First-principles data

RbKAs$_{2}$F$_{8}$ (#5); DFT (r2SCAN) (remark: doubtful: two programs disagree under PBEsol); unit-cell edge length c: 8.008 Å
CuAu-ordered CuInS2 (P-4m2), +2% biaxial strain in the (100) plane; DFT (r2SCAN); unit-cell edge length c: 5.598 Å; crystal density: 4.631 g cm⁻³; average nearest-neighbor distance ⟨d$_{NN}$⟩: 2.375 Å; smallest first-neighbour distance of sulfur: 2.330 Å; longest S bond length in the first coordination shell: 2.513 Å; (100) out-of-plane strain: -1.529 % [observed: unstrained CuInS2 (chalcopyrite, I-42d): density = 4.75 g/cm³; unstrained CuInS2 (P-4m2): a = 3.932, c = 5.498 Å (single crystal, single-crystal X-ray diffraction)]
AgCuCdSiTe$_{4}$ (#82), under biaxial strain of +1% in the (110) plane; hybrid DFT (HSE06); unit-cell edge length c: 12.33 Å; crystal density: 5.642 g cm⁻³; average nearest-neighbor distance ⟨d$_{NN}$⟩: 2.623 Å; smallest first-neighbour distance of tellurium: 2.542 Å; longest Te bond length in the first coordination shell: 2.891 Å; (110) out-of-plane strain: -0.766 %
NaAgTiF6 (P312); DFT (r2SCAN) (remark: doubtful: two programs disagree under PBEsol); unit-cell edge length c: 4.674 Å
Be$_{3}$Zn$_{2}$SeTe$_{4}$ (#160), ε_[11$\bar{2}$0] = -1.5%, uniaxial; DFT-PBEsol; unit-cell edge length c: 49.54 Å; crystal density: 5.386 g cm⁻³; average nearest-neighbor distance ⟨d$_{NN}$⟩: 2.400 Å; smallest first-neighbour distance of zinc: 2.453 Å; longest Zn bond length in the first coordination shell: 2.620 Å; ⟨ε$_{⊥}$⟩: 0.361 %
ScInAl$_{2}$N$_{4}$ (#115), under biaxial strain of -2.4% in the (100) plane; DFT (r2SCAN); unit-cell edge length c: 9.136 Å; crystal density: 4.587 g cm⁻³; average nearest-neighbor distance ⟨d$_{NN}$⟩: 1.948 Å; smallest first-neighbour distance of nitrogen: 1.884 Å; longest N bond length in the first coordination shell: 2.124 Å; (100) out-of-plane strain: 1.752 %
FeRh$_{2}$In (#123), ε_[100] = -4.5%, uniaxial; DFT (r2SCAN); unit-cell edge length c: 6.270 Å; crystal density: 10.58 g cm⁻³; average nearest-neighbor distance ⟨d$_{NN}$⟩: 2.641 Å; smallest first-neighbour distance of indium: 2.766 Å; longest In bond length in the first coordination shell: 3.197 Å; ⟨ε$_{⊥}$⟩: 1.768 %
BeNaAgSiSe$_{4}$ (#82), ε_[110] = -0.8%, uniaxial; DFT (r2SCAN); unit-cell edge length c: 9.744 Å; crystal density: 4.380 g cm⁻³; average nearest-neighbor distance ⟨d$_{NN}$⟩: 2.367 Å; smallest first-neighbour distance of silver: 2.727 Å; longest Ag bond length in the first coordination shell: 2.748 Å; ⟨ε$_{⊥}$⟩: 0.376 %